Q: What does HSE06 give for monoclinic ordered CdS0.75Se0.25 [#6]?
A: The volume is 26.4 Å³ per atom.

Q: What does PBEsol give for monoclinic Co7Nb2 [#12] (pressure: 15 GPa)?
A: The volume is 11.0 Å³ per atom.

Q: What does HSE06 give for monoclinic O8P2RbTa [#12] (uniaxial [001] strain of +1%)?
A: The volume is 16.5 Å³ per atom.

Q: What does PBEsol give for cubic ordered NbMnNiAl0.75Ga0.25 [#215]?
A: The volume is 13.0 Å³ per atom.

Q: What does PET-OMAD-S (machine-learned potential) give for orthorhombic Ca3O7Ti2 [#36] (pressure: 20 GPa)?
A: The volume is 10.6 Å³ per atom.

Q: What does MACE-MPA-0 (machine-learned potential) give for trigonal Hg2SeTe2Zn [#156] (pressure: 4 GPa)?
A: The volume is 29.9 Å³ per atom.

Q: What does MACE-MPA-0 (machine-learned potential) give for rhombohedral ordered Mg0.5Cd0.5 [#166]?
A: The volume is 22.6 Å³ per atom.
When Mg0.5Cd0.5 (Pmma) is measured, the volume is 21.31 Å³/atom (diffraction).

Task: estimate the WC result for tetragonal Al4Ca2Ga3Ni [#115].
Answer: volume 18.9 Å³ per atom

Q: What does HSE06 give for tetragonal NiPt12Re3 [#123] (remark: doubtful)?
A: The volume is 14.9 Å³ per atom.

Task: estimate the r2SCAN+D3(BJ)-ATM result for triclinic C18H10Cl2 [#2].
Answer: volume 10.4 Å³ per atom
In experiments on C18H10Cl2 (P-1), the volume is 10.80 Å³/atom (293 K, diffraction).

Q: What does rev-vdW-DF2 give for trigonal S4Te2V2W [#156]?
A: The volume is 20.1 Å³ per atom.

Task: estimate the PET-MAD-S 1.6 (machine-learned potential) result for tetragonal AsBa2Cu2F2Sb [#99] (ε_biax = -2.4% in the (001) plane).
Answer: volume 21.4 Å³ per atom

Task: estimate the BEEF-vdW result for VMoPd10 [C2/m].
Answer: volume 15.5 Å³ per atom

Task: estimate the PET-OMat-S (machine-learned potential) result for monoclinic As6Ga4In3Sb [#8] (ε_biax = +1% in the (001) plane).
Answer: volume 27.5 Å³ per atom

Q: What does PBEsol give for tetragonal BrCl14P3 [#87]?
A: The volume is 26.0 Å³ per atom.

Task: estimate the rev-vdW-DF2 result for monoclinic Ta2Te3 [#12] (uniaxial [010] strain of -0.5%).
Answer: volume 26.2 Å³ per atom
Experimentally, unstrained Ta2Te3 (C2/m) has a volume of 25.83 Å³/atom (diffraction).

Q: What does HSE06 give for CsHgTlCl6 [P312]?
A: The volume is 35.7 Å³ per atom.

Q: What does PET-MAD-S 1.6 (machine-learned potential) give for tetragonal Sr3Zn [#123] (ε_biax = +3% in the (001) plane)?
A: The volume is 43.4 Å³ per atom.

Q: What does PBEsol give for hexagonal Al2Ge4Mn6Sc [#187] (antiferromagnetic order between adjacent (10-11) planes)?
A: The volume is 13.3 Å³ per atom.

Task: estimate the PBEsol result for tetragonal ordered Nb0.75Ta0.25Ru [#123].
Answer: volume 15.6 Å³ per atom

Q: What does PBEsol give for monoclinic Al4GaInP2Sb4 [#8]?
A: The volume is 26.8 Å³ per atom.

Q: What does MACE-MPA-0 (machine-learned potential) give for Mn4C3O [R-3m]?
A: The volume is 9.4 Å³ per atom.

Q: What does MS-B86bl give for orthorhombic IrNb5 [#65] (pressure: 4 GPa)?
A: The volume is 16.7 Å³ per atom.

Task: estimate the SevenNet-l3i5+D3(BJ) (machine-learned potential) result for orthorhombic LaMgO4Sc [#39].
Answer: volume 12.7 Å³ per atom